We ran HSE06 on ordered Cs0.5K1.5AgAs (Pm, no. 6) and found that its electron effective mass is 0.28 electron masses.
When HgBaAsH (P4/nmm, no. 129) ((001) in-plane biaxial strain of -0.5%) is calculated with PBEsol (remark: without LO-TO splitting), the highest zone-center phonon is 776 cm⁻¹.
When ordered Cd0.2Hg0.2Zn0.6Te (Imm2, no. 44) is calculated with r2SCAN, the hole mass (harmonic mean over directions) is 0.186 m_e.
When alpha-tin monosulfide (Pnma, no. 62) is calculated with r2SCAN, the calculated band gap is 1.18 eV. In experiments on SnS (Pnma), the band gap is 1.08 eV (300 K, optical absorption).
We ran SevenNet-l3i5 (machine-learned potential) on ordered LiIn0.5Ga0.5Se2 (I-42m, no. 121) and found that its lowest optical phonon at the zone centre (negative if imaginary) is 61.98 cm⁻¹.
We ran non-SCC DFTB (tight binding) on Si5C3 (I-42m, no. 121) (under uniaxial strain of +3% in the [001] direction) and found that its volume is 14.6 Å³ per atom.
When PdPtTi2Si2 (Pmn21, no. 31) is calculated with PBEsol, the formation energy is -1.01 eV per atom.
We ran HSE06 on TiPbK2Te4 (P2/m, no. 10) and found that its formation energy is -0.85 eV per atom.
When Ru2ScP2 (I4/mmm, no. 139) is calculated with r2SCAN+rVV10 (remark: doubtful: it includes the strain energy of another functional's geometry), the formation energy is -1.04 eV per atom.
We ran PBEsol on GeGa2O4 (Ama2, no. 40) and found that its bulk modulus is 47 GPa.
We ran TASK on ordered Ge0.5Si0.5O2 (P21/c, no. 14) and found that its calculated smallest direct gap is 4.873 eV.
We ran PET-OMat-S (machine-learned potential) on VNb4CN4 (P-6m2, no. 187) and found that its shear modulus (Hill average) is 192.1 GPa, its Young's modulus (Hill average) is 475.3 GPa, its elastic constant C11 is 543.0 GPa, its elastic constant C12 is 163.9 GPa, its elastic constant C13 is 150.5 GPa and its elastic constant C33 is 712.4 GPa.
When Ge2BiGaTe5 (Cm, no. 8) is calculated with r2SCAN, the lowest optical phonon at the zone centre (negative if imaginary) is -98.27 cm⁻¹.
We ran r2SCAN on Ba6ZrSe2S6 (Fm-3m) (remark: doubtful) and found that its hole mass (harmonic mean over directions) is 0.873 m_e.
We ran LDA on InGaZnO4 (R3m) (-0.75% uniaxial strain along [1-100]) and found that its volume is 11.4 Å³ per atom.
When InPd (P213, no. 198) is calculated with PBEsol, the volume is 17.5 Å³ per atom.
We ran PBEsol on potassium tungstate (I-42m, no. 121) and found that its volume is 25.4 Å³ per atom. When K2WO4 (C2/m) is measured, the volume is 18.36 Å³/atom (diffraction).
When wolframite-type gallium tantalate (P2/c, no. 13) is calculated with HSE06, the calculated band gap is 5.20 eV. Experimentally, it has a band gap of 4.61 eV (powder, diffuse reflectance).
When orthorhombic SnAg3 ((001) in-plane biaxial strain of -1%) is calculated with MACE-MPA-0 (machine-learned potential) (remark: without LO-TO splitting), the highest zone-center phonon is 137 cm⁻¹.
When AgAu (Pmmn, no. 59) is calculated with r2SCAN (remark: doubtful), the mean Fermi velocity is 11.00 10⁵ m/s.
We ran optB88-vdW on InHfTi2 (Cmmm, no. 65) and found that its density of states within about 0.4 eV of the Fermi level is 1.227 states/eV per atom.
We ran r2SCAN on Ir2HfSc2 (P-3m1, no. 164) (+2.25% [11-20] uniaxial strain, lateral dimensions fixed) and found that its lowest optical phonon at the zone centre (negative if imaginary) is 114.0 cm⁻¹.
We ran MS1 on NiTiC (P-62m, no. 189) and found that its density of states within about 0.2 eV of the Fermi level is 0.306 states/eV per atom.
We ran PET-MAD-S 1.6 (machine-learned potential) on Ca2BiSb2 (Immm) (-2.4% biaxial strain in the (100) plane) and found that its lowest optical phonon at the zone centre (negative if imaginary) is 56.92 cm⁻¹.
When Ga3AlN4 (I-42m) (-1.2% biaxial strain in the (001) plane) is calculated with PBEsol (remark: without LO-TO splitting), the highest zone-center phonon is 713 cm⁻¹.
We ran LDA on K3AgZn2Se4 (Cm) and found that its electron effective mass is 0.19 electron masses.
We ran HSE06 on Ga2Au2LaSr (P-3m1, no. 164) and found that its formation energy is -0.73 eV per atom.
When RbBeP (P-6m2) is calculated with HSE06, the bulk modulus is 46 GPa.
When lead(IV) sulfide (I4/mcm, no. 140) (under uniaxial strain of +1.2% in the [100] direction) is calculated with PBEsol, the energy relative to the unstrained cell is 0.388 meV/atom and the uniaxial stress, positive in tension is 0.458 GPa.
We ran PBEsol on ordered Ta0.5Nb0.5Ir2Al3 (I4/mmm, no. 139) and found that its density of states within about 0.4 eV of the Fermi level is 0.268 states/eV per atom, its shear modulus (Hill average) is 112.7 GPa, its Young's modulus (Hill average) is 286.2 GPa, its elastic constant C11 is 341.8 GPa, its elastic constant C12 is 159.7 GPa and its elastic constant C13 is 148.8 GPa.
When GaIrGe (F-43m, no. 216) is calculated with PBEsol, the bulk modulus is 149 GPa.
We ran PBEsol on AlCoIrHf (F-43m, no. 216) and found that its magnetic moment is 0.24 μB per atom.